DFT results

formula & space group & system & theory & remark & result & observed \\
\hline
YBO₃ & R3̄c, No. 167 & - & SevenNet-l3i5 (machine-learned potential) & - & K0 136 GPa & YBO3 (monoclinic pseudo-vaterite, C2/c): bulk modulus = 164 GPa (high-pressure powder XRD) \\
MgHg2Zn3Te6 & P3m1 & -3.6% biaxial strain in the (10-10) plane & HSE06 & - & me* 0.09 m0 & - \\
In₄PbGe₃Te₄ & Pm, No. 6 & - & BEEF-vdW & doubtful: it includes the strain energy of another functional's geometry & formation energy -0.14 eV atom⁻¹ & - \\
YCu2Ga2 & P4/nmm & - & r2SCAN & doubtful: it includes the strain energy of another functional's geometry & formation energy -0.49 eV atom⁻¹ & - \\
Ru₂BiO₆ & P3̄1m, No. 162 & - & PBEsol & - & K0 139 GPa & - \\
Zn₃SnO & Pm3̄m, No. 221 & - & PBEsol & - & formation energy -0.15 eV atom⁻¹ & - \\
Ca₂LiGa₃Al₄ & P4̄m2, No. 115 & - & r2SCAN & - & calculated density 3.372 g cm⁻³; average nearest-neighbor distance 2.695 Å; a 4.217 Å; lattice parameter c 11.19 Å; ⟨d⟩ from the Li site to its 4 NNs 2.594 Å & - \\
ZnGa₃ & P4/mmm, No. 123 & +1% uniaxial strain along [110] & WC & - & near-Fermi-level density of states (DOS, window half-width ≈ 0.2 eV) 0.402 states/eV per atom; ⟨vF⟩ 11.68 10⁵ m/s & - \\